DFT results

1. rhombohedral C (#166), isolated sheet, thickness of 3 layers: hybrid DFT (HSE06) (remark: doubtful) work function 4.34 eV; vs observed: C (graphene, P63/mmc): work function 4.6 eV (monolayer)
2. trigonal PtPI (#156), isolated sheet, thickness of 4 layers: PW91 (remark: doubtful) work function 4.27 eV
3. tetragonal YRu<sub>2</sub>Si<sub>2</sub>(100) surface (#139), slab thickness = 6.2 Å: DFT (r2SCAN) work function 4.38 eV
4. Y<sub>2</sub>C, (11-20)-oriented film, thickness ≈ 7 Å, Ti substituted for the outermost Y: hybrid DFT (HSE06) (remark: doubtful: this k-mesh is coarse for a metal) work function 2.99 eV
5. CoNiGeSi (P21), (001) surface, 9.2 Å film: DFT (PBEsol) work function 4.55 eV
6. orthorhombic TiPdSi<sub>2</sub>(100) surface (#31), slab thickness = 7.8 Å: DFT (PBE) work function 4.52 eV
7. tetragonal ZrCuSi<sub>2</sub>(100) surface (#129), slab thickness = 7.3 Å: DFT (PBEsol) work function 4.39 eV
8. NiSi, (001)-oriented film, thickness ≈ 11 Å: DFT (PBEsol) work function 4.47 eV
9. rhombohedral Sb(0001) surface, slab thickness = 14.7 Å: DFT (PBEsol) work function 4.25 eV; vs observed: Sb (R-3m): work function 4.7 eV
10. In (Im-3m), (111) surface, 7.7 Å film: r2SCAN+SOC work function 4.03 eV; vs observed: In (I4/mmm): work function 4.12 eV
11. orthorhombic NiGe(010) surface (#62), slab thickness = 3.5 Å: DFT (PBEsol) work function 4.88 eV
12. orthorhombic Ta<sub>2</sub>NbC<sub>3</sub>(010) surface (#71), slab thickness = 9.0 Å: DFT (LDA) work function 3.78 eV
13. hexagonal ZrWC<sub>2</sub>(11-20) surface (#187), slab thickness = 7.6 Å: DFT (PBEsol) work function 3.45 eV
14. hcp Ni(0001) surface, slab thickness = 8.0 Å: DFT (PBEsol) work function 5.25 eV; vs observed: Ni (Fm-3m): work function 5.04 eV
15. hcp Sr (P63/mmc), (10-10) surface, 7.2 Å film: optB86b-vdW work function 2.70 eV; vs observed: Sr (fcc, Fm-3m): work function 2.6 eV
16. beta-Cu<sub>2</sub>P<sub>2</sub>O<sub>7</sub>(110) surface, slab thickness = 10.4 Å: DFT (PBE) (remark: doubtful) work function 6.49 eV